Compound  Symmetry  System  Theory  Result  expt.
tetragonal PbZn₄Se₅  I4/mmm, no. 139  at 1.5 GPa  DFT-PBE  unit-cell edge length a 3.969 Å; cell parameter along the c axis 27.04 Å; calculated density 6.733 g cm⁻³; average nearest-neighbour interatomic distance 2.614 Å; shortest center-to-vertex distance in the Pb coordination polyhedron 2.807 Å; longest Pb–neighbour distance in the first coordination sphere 2.930 Å  -
NbWS2Se2  P-6m2  +2% biaxial strain in the (0001) plane  PBE+D3(BJ)  unit-cell edge length a 3.356 Å; cell parameter along the c axis 12.19 Å; calculated density 6.967 g cm⁻³; average nearest-neighbour interatomic distance 2.514 Å; shortest center-to-vertex distance in the Nb coordination polyhedron 2.478 Å; longest Nb–neighbour distance in the first coordination sphere 2.478 Å  -
monoclinic CoGe  -  -2.4% biaxial strain in the (001) plane  DFT-PBEsol  unit-cell edge length a 11.25 Å; b 3.623 Å; cell parameter along the c axis 4.950 Å; calculated density 8.787 g cm⁻³; average nearest-neighbour interatomic distance 2.336 Å; shortest center-to-vertex distance in the Ge coordination polyhedron 2.316 Å  CoGe (C2/m): a = 11.65, b = 3.807, c = 4.945 Å (on the paper's own axes); unstrained CoGe (Ni3Sn4 type, C2/m): density = 8.24 g/cm³ (pycnometric)
trigonal Hg₃SSeTe  P3m1, no. 156  -  DFT-PBE  unit-cell edge length a 4.462 Å; cell parameter along the c axis 10.95 Å; calculated density 7.388 g cm⁻³; average nearest-neighbour interatomic distance 2.683 Å; shortest center-to-vertex distance in the Te coordination polyhedron 2.824 Å; longest Te–neighbour distance in the first coordination sphere 2.860 Å  -
10H-SiC  P3m1, no. 156  -  DFT-PBEsol  unit-cell edge length a 3.078 Å; cell parameter along the c axis 25.18 Å; calculated density 3.223 g cm⁻³; average nearest-neighbour interatomic distance 1.885 Å; shortest center-to-vertex distance in the Si coordination polyhedron 1.884 Å; longest Si–neighbour distance in the first coordination sphere 1.894 Å  a = 3.08, c = 25.18 Å (10H); SiC (phase not stated): density = 3160 kg/m³, or 3.16 g/cm³ (293 K, high purity)
monoclinic TaWMo₂Se₈  Cm, no. 8  -  PBE+D3(BJ)  unit-cell edge length a 25.90 Å; b 3.318 Å; cell parameter along the c axis 5.753 Å; calculated density 8.188 g cm⁻³; average nearest-neighbour interatomic distance 2.542 Å; conventional unit cell angle β 102.8 deg  -
trigonal TiCo₆Ge₃Si₃  P3m1, no. 156  -2% biaxial strain in the (0001) plane  DFT-PBE  unit-cell edge length a 4.853 Å; cell parameter along the c axis 7.659 Å; calculated density 7.479 g cm⁻³; average nearest-neighbour interatomic distance 2.397 Å; shortest center-to-vertex distance in the Si coordination polyhedron 2.354 Å; longest Si–neighbour distance in the first coordination sphere 2.544 Å  -
hexagonal Rb₃Mg₂NiF₉  P6₃/mmc, no. 194  -  PBE+U  unit-cell edge length a 5.934 Å; cell parameter along the c axis 14.41 Å  -
orthorhombic PtSn₄  Ccce, no. 68  -1% biaxial strain in the (001) plane  DFT-PBEsol  unit-cell edge length a 6.361 Å; b 11.25 Å; cell parameter along the c axis 6.465 Å; calculated density 9.618 g cm⁻³; average nearest-neighbour interatomic distance 2.782 Å; shortest center-to-vertex distance in the Sn coordination polyhedron 2.782 Å  PtSn4 (Ccce): a = 6.419 Å (298 K, Bond X-ray diffractometry, on the paper's own axes)
monoclinic Mg₂Cr₃AlO₈  C2/m, no. 12  -  PBE+U  unit-cell edge length a 10.25 Å; b 5.968 Å; cell parameter along the c axis 5.924 Å; conventional unit cell angle β 125.2 deg  -
trigonal Ga₂TeSe  P3̄m1, no. 164  +1.5% uniaxial strain along [1-100]  PBE+D3(BJ)  unit-cell edge length a 3.975 Å; cell parameter along the c axis 16.20 Å; calculated density 5.231 g cm⁻³; average nearest-neighbour interatomic distance 2.519 Å; shortest center-to-vertex distance in the Se coordination polyhedron 2.529 Å; longest Se–neighbour distance in the first coordination sphere 2.544 Å  -
tetragonal CsFe₂SiAs  I4mm, no. 107  spins ferromagnetic  DFT-PBEsol  unit-cell edge length a 3.675 Å; cell parameter along the c axis 15.47 Å; calculated density 5.525 g cm⁻³; average nearest-neighbour interatomic distance 2.551 Å  -